First-principles data

When rhombohedral YInN2 (space group R-3m) is calculated with B3LYP, the theoretical smallest valence-to-conduction band gap at the same k-point is 3.497 eV.

When B2 TaMo (same cell size and shape as WMo) is calculated with LDA, the D(E) averaged from about 0.2 eV below to about 0.2 eV above EF is 0.543 states/eV per atom and the average Fermi velocity is 8.667 10⁵ m/s.

When monoclinic ordered Sn0.5Si0.125Ge0.375 (space group Cm) (biaxially strained by +3% in the (001) plane) is calculated with PW91, the D(E) averaged from about 0.2 eV below to about 0.2 eV above EF is 0.132 states/eV per atom, the E(ε) − E(0) is 14.05 meV/atom and the mean in-plane normal stress in the tension-positive convention is 2.420 GPa.

When zinc-blende boron phosphide (space group F-43m) (uniaxially strained by -1% along [110]) is calculated with r2SCAN, the mean atomic volume is 11.6 Å³/atom. As measured, unstrained BP (F-43m) has a volume of 11.68 Å³/atom (diffraction).

We ran PBEsol on KInTi2O6 (space group P4/mmm) (at 5 GPa) (remark: doubtful) and found that its hole effective mass mh* harmonically averaged over directions is 1.652 m_0.

When Zn2SSe (space group R-3m) is calculated with PET-MAD-S 1.6 (machine-learned potential), the mean atomic volume is 17.4 Å³/atom.

We ran PBEsol on Pt6Si2Ge (space group P-6) (+3.6% shear strain between [0001] and [11-20]) and found that its average nearest-neighbour interatomic distance is 2.455 Å, its d_min(Ge–first shell) is 2.421 Å and its largest Ge–ligand distance in the first coordination shell is 2.423 Å.

When rhombohedral Cd4SnSe4Te (space group R3m) is calculated with PBEsol, the D(E) averaged from about 0.2 eV below to about 0.2 eV above EF is 0.130 states/eV per atom.

When orthorhombic HCoSe2 (space group Cmcm) (at 10 gigapascals) is calculated with LDA, the D(E) averaged from about 0.2 eV below to about 0.2 eV above EF is 0.485 states/eV per atom.

We ran PBEsol on Ta3NbCo8 (space group P3m1) and found that its net spin moment is 0.04 μB per atom.

When monoclinic ScIn4AlN6 (space group Cm) (uniaxially strained by -2% along [100]) is calculated with PBE, the mean atomic volume is 14.7 Å³/atom.

When Co2Ag2Al3 (space group Cm) (+2% uniaxial strain along [001]) is calculated with EAM (force field) (remark: doubtful: it relaxed to a cell whose proportions differ from the given one's by over 8%), the mean atomic volume is 15.3 Å³/atom.

When monoclinic LuGaO3 (space group C2/m) is calculated with PBEsol (remark: doubtful: it includes the strain energy of another functional's geometry), the E_form is -2.78 eV per atom.

When trigonal LaYS3 (lanthanum yttrium sulfide) (space group P3m1) is calculated with PBE, the E_form is -2.08 eV per atom.

When cubic Ba2FeSnO6 (space group Fm-3m) is calculated with PBE (remark: doubtful), the D(E) averaged from about 0.2 eV below to about 0.2 eV above EF is 0.155 states/eV per atom and the spin polarization around the Fermi energy is 98.67 %.

We ran PBE on Tl3ClBr2 (space group P-6m2) (+1.2% biaxial strain in the (0001) plane) and found that its lattice strain perpendicular to the (0001) planes is -1.051 %.

When cubic ordered Sn0.625Si0.375 (space group P-43m) is calculated with r2SCAN, the isotropic shear modulus μ (Hill approximation) is 36.23 GPa, the Young's modulus (Voigt–Reuss–Hill average) is 89.62 GPa, the elastic stiffness constant C11 is 91.99 GPa, the elastic stiffness constant C12 is 39.13 GPa, the elastic stiffness constant C44 is 44.75 GPa and the isotropic Poisson ratio (VRH) is 0.237.

When 1T-HfS2 (space group P-3m1) is calculated with PBE+D3(BJ), the elastic stiffness constant C33 is 44.52 GPa, the elastic stiffness constant C44 is 12.58 GPa and the isotropic Poisson ratio (VRH) is 0.209.

When tetragonal Sr2ZrRuO6 (space group I4/m) (uniaxially strained by +1.6% along [001]) is calculated with MACE-MPA-0 (machine-learned potential), the mean atomic volume is 13.6 Å³/atom.

We ran MACE-MPA-0 (machine-learned potential) on cubic MgNi2O4 (space group Fd-3m) and found that its elastic stiffness constant C11 is 151.0 GPa, its elastic stiffness constant C12 is 162.8 GPa and its elastic stiffness constant C44 is 89.18 GPa.

When rhombohedral Li7TaO6 (space group R3) (uniaxially strained by -0.75% along [1-100]) is calculated with HSE06@PBE, the theoretical energy band gap is 6.39 eV.

We ran optB88-vdW on AsPTe3 (space group C2/m) and found that its mean atomic volume is 29.5 Å³/atom.

We ran SevenNet-0 (machine-learned potential) on zinc-blende cadmium selenide (space group F-43m) and found that its polycrystalline P-wave velocity is 3.424 km/s, its isotropic aggregate VS is 1.559 km/s and its Debye temperature from elastic wave velocities is 168.4 K. Experimentally, CdSe (P63mc) has a longitudinal speed of sound of 3.57 km/s (single crystal, low temperature, resonant Brillouin scattering), a transverse speed of sound of 1.54 km/s (300 K) and a Debye temperature of 180 K.

We ran revPBE+D3(BJ) on rhombohedral AgAlSSe (space group R3m) and found that its lowest Γ-point phonon frequency excluding acoustic modes (imaginary reported as negative) is 26.87 cm⁻¹.

When cubic KNbO3 (potassium niobate) (space group Pm-3m) is calculated with vdW-DF-C09, the mean atomic volume is 12.7 Å³/atom. In the lab, KNbO3 (P4mm) shows a volume of 12.98 Å³/atom (diffraction).

We ran WC on tetragonal ordered Ta0.5Nb0.5Ru (space group P4mm) (at 2 gigapascals) and found that its theoretical energy band gap is 0.00 eV.

We ran PET-OMAD-S (machine-learned potential) on monoclinic YScAlN3 (space group Cm) (uniaxially strained by +3% along [010]) and found that its mean atomic volume is 11.4 Å³/atom.

When rhombohedral TiTaCN (space group R3m) is calculated with PET-OMat-S (machine-learned potential), the mean atomic volume is 10.5 Å³/atom.

We ran LAK on cubic MnAu (space group Pm-3m) (remark: not the ground state) and found that its D(E) averaged from about 0.2 eV below to about 0.2 eV above EF is 0.396 states/eV per atom, its average Fermi velocity is 10.13 10⁵ m/s, its spin polarization around the Fermi energy is -29.25 % and its largest atomic spin magnetic moment is 4.269 Bohr magnetons. In experiments on MnAu (distorted CsCl type, P4/mmm), the ordered moment is 3.5 μB (for Mn).

We ran PW91 on trigonal Sc2AlN3 (space group P-3m1) and found that its isotropic shear modulus μ (Hill approximation) is 145.4 GPa, its Young's modulus (Voigt–Reuss–Hill average) is 352.7 GPa, its elastic stiffness constant C11 is 420.1 GPa, its elastic stiffness constant C12 is 110.9 GPa and its elastic stiffness constant C13 is 81.41 GPa.

When rhombohedral KCu3O2 (space group R-3m) (same cell size and shape as AgCu3O2) is calculated with PBE, the theoretical smallest valence-to-conduction band gap at the same k-point is 1.922 eV.

We ran r2SCAN on wurtzite indium nitride (space group P63mc) and found that its E_form is -0.10 eV per atom. Measurements on InN (P63mc) find a formation enthalpy of -4.8 kcal/mol (298 K).